{"compound": "Cu2BeGeSe4", "space_group": "I-4", "method": "PBEsol0", "volume per atom [Å^3/atom]": 19.7}
{"compound": "rhombohedral LaAlO3", "space_group": "R-3c", "method": "PET-MAD-S 1.6 (machine-learned potential)", "volume per atom [Å^3/atom]": 10.8, "experiment": "volume = 11.05 Å³/atom (diffraction)"}